We ran r²SCAN+rVV10 on TlPb2Cl7 (P21/m) and found that its formation enthalpy is -1.2 eV/atom.
We ran r²SCAN+rVV10 on CLaO (C2/m) and found that its formation enthalpy is -2.1 eV/atom. When CLaO (C2/m) is measured, the formation enthalpy is -1339 kJ/mol for La2O2C2 (CO equilibrium pressure over La2O3 + C).